Computed values

Cu2GeCl6 [R-3], on the lattice of Cu2SnCl6 by TM => calculated smallest direct gap 0.751 eV
PtTeBr₂ [P2₁/m, no. 11] by DSH => calculated smallest direct gap 2.116 eV
MoPt₃ [Pmmn, no. 59], +0.8% biaxial strain in the (100) plane by DFT (r2SCAN) => lowest optical phonon at the zone centre (negative if imaginary) 83.11 cm⁻¹
ordered In₀.₄Al₀.₆As₀.₆P₀.₄ [R3m, no. 160], at 1.5 GPa by DFT-PBEsol => static dielectric constant 12
CdO [R3m] by DFT-PBEsol => volume 16 Å³/atom [experiment: CdO (Fm-3m): volume 12.94 Å³/atom (diffraction)]
Na₂VI₃F [Immm, no. 71] by DFT (r2SCAN) => formation energy -1.6 eV/atom
SrPd₄Ag [F4̄3m, no. 216] by PET-MAD-S 1.6 (machine-learned potential) (remark: without LO-TO splitting) => highest zone-center phonon 269 cm-1
Ni₂CuAg₅ [P2/m, no. 10] by DFT-PBEsol => bulk modulus 143 GPa
NaNiO2 [P21/c], +4.5% shear strain between [100] and [010] by r2SCAN+rVV10 => magnetic moment 0.2 μB/atom
Mo₂CuRh [Pmm2, no. 25] by PET-OMat-S (machine-learned potential) => lowest optical phonon at the zone centre (negative if imaginary) 92.04 cm⁻¹
Au₂ZnSiS₄ [Pmn2₁, no. 31], -2.4% biaxial strain in the (001) plane by r2SCAN0 => calculated band gap 3.4 eV
Y₂GeS [R3̄m, no. 166] by DFT-PBEsol => volume 23 Å³/atom